Simulation summary

| crystal | symmetry | functional | result | experiment |
|---|---|---|---|---|
| antiperovskite Ba3SnO | - | r2SCAN | a 5.467 Å; mass density 5.556 g cm⁻³; average nearest-neighbor distance ⟨dNN⟩ 2.960 Å; minimum distance from Sn to its nearest neighbors 3.866 Å; maximum first-shell bond length around tin 3.866 Å | a = 5.444 Å (single crystal, 295 K, single-crystal XRD) |
| AgPSe2 | R-3m | PBEsol | calculated band-gap energy 0.00 eV | - |